Formula	Symmetry	System	Method	Remark	Result	measured
C15 Co2Ti	No. 227	-	TM	-	electronic DOS in a window of about ±0.2 eV centered on the Fermi energy 1.388 states/eV per atom	-
corundum-type divanadium trioxide	-	external pressure of 6 GPa	PBEsol	doubtful	atomic volume 9 Å³/atom	V2O3 (R-3c) at ambient pressure: volume 9.91 Å³/atom (diffraction)
Mn2CoAl	F-43m	-0.75% biaxial strain in the (110) plane	PBEsol	doubtful	net spin moment 0.5 μ_B/atom	unstrained Mn2CoAl (F-43m): saturation moment per atom 0.4825 μB (polycrystal, spontaneous magnetisation from isotherms at 2 K up to 10 T)
MgTl2FCl3	No. 71	-	CHGNet 0.3.0 (machine-learned potential)	-	bulk elastic modulus 19 GPa	-
C12H12Cl4N2Pt	No. 2	-	HISS	doubtful	harmonic mean of the directional hole effective masses 1.796 m_0	-
AlNaSe2	No. 122	-	PET-OMat-S+D3(BJ) (machine-learned potential)	doubtful: it relaxed to a cell whose proportions differ from the given one's by over 8%	lowest Γ-point phonon frequency excluding acoustic modes (imaginary reported as negative) 56.60 cm^-1	-
ordered MoSe1.5Te0.5	No. 187	-	LDA	-	harmonic mean of the directional hole effective masses 0.760 m_0	-
HgK2SiTe4	No. 132	ordering with P-42m symmetry, 0% of pairs unlike	SevenNet-0 (machine-learned potential)	-	bulk elastic modulus 16 GPa	-
In2Se	P63/mmc	-	PBEsol	-	density 6.340 g/cm³; avg. NN distance rNN 2.940 Å; a-axis length 4.068 Å; cell parameter along the c axis 11.28 Å; minimum distance from In to any other atom 2.940 Å	In2Se (phase not stated): density 6.17 g/cm³
AgNi3	No. 221	-	LDA	-	net spin moment 0.4 μ_B/atom	-
In4Mn3PdY2	No. 115	-	AM05	doubtful: it includes the strain energy of another functional's geometry	formation energy from the elements 0.0 eV atom⁻¹	-
Cu3Au2	No. 139	-	PET-MAD-S 1.6 (machine-learned potential)	-	formation energy from the elements 0.0 eV atom⁻¹	-
Ni7Ge	No. 187	+1.2% biaxial strain parallel to (0001)	r2SCAN	-	net spin moment 0.5 μ_B/atom	-
Bi2Ag3Ce	No. 164	-	LDA	doubtful: it includes the strain energy of another functional's geometry	formation energy from the elements -0.2 eV atom⁻¹	-
Ga4Se3S	P1	Cm order with 39% unlike pairs	r2SCAN+D3(BJ)-ATM	-	atomic volume 24 Å³/atom	-
Ag8Sn3	C2/m	-	PBEsol	-	a-axis length 9.290 Å; b 4.160 Å; cell parameter along the c axis 10.82 Å; density 9.969 g/cm³; avg. NN distance rNN 2.913 Å; β (conventional cell) 103.7 deg	-
P4S9	P21/c	+1% uniaxial strain along [100]	r2SCAN+D3(BJ)	-	a-axis length 8.616 Å; b 12.55 Å; cell parameter along the c axis 13.12 Å; density 2.108 g/cm³; avg. NN distance rNN 2.015 Å; shortest S–neighbor distance in the first coordination shell 1.911 Å	P4S9 (P21/c): b = 12.637, c = 13.166 Å (X-ray diffraction, on the paper's own axes); unstrained P4S9 (phase not stated): density 2.08 g/cm³
Pb2SnTeO4Br2	No. 38	-2.4% biaxial strain parallel to (100)	r2SCAN+SOC	-	harmonic mean of the directional hole effective masses 1.004 m_0; E_strain 7.506 meV/atom; average of the two in-plane principal stresses (tension taken as positive) -2.608 GPa	-
HfNi2Si2	I4/mmm	-	SG4	-	atomic volume 13 Å³/atom	-
C4Br4S3	No. 2	-	HSE06+D3	-	calculated band gap 2.7 eV	-
Re2Mo2SSe7	No. 8	under uniaxial strain of -1.6% in the [001] direction	r2SCAN+D3(BJ)	-	atomic volume 20 Å³/atom	-
Ti2Hg3Rb2S8	No. 2	-	r2SCAN	doubtful	me* 2.19 m_0	-
Pd2Pt2Co	No. 139	-	SevenNet-l3i5 (machine-learned potential)	-	elastic constant C44 92.47 GPa; ν_VRH 0.355; polycrystalline longitudinal elastic wave velocity vl 4.459 km/s; polycrystalline transverse sound velocity 2.112 km/s; Debye temperature ΘD from the average sound velocity 289.9 K	-
In5Ir2	No. 15	-	PET-OMat-S (machine-learned potential)	-	lowest Γ-point phonon frequency excluding acoustic modes (imaginary reported as negative) 53.44 cm^-1	-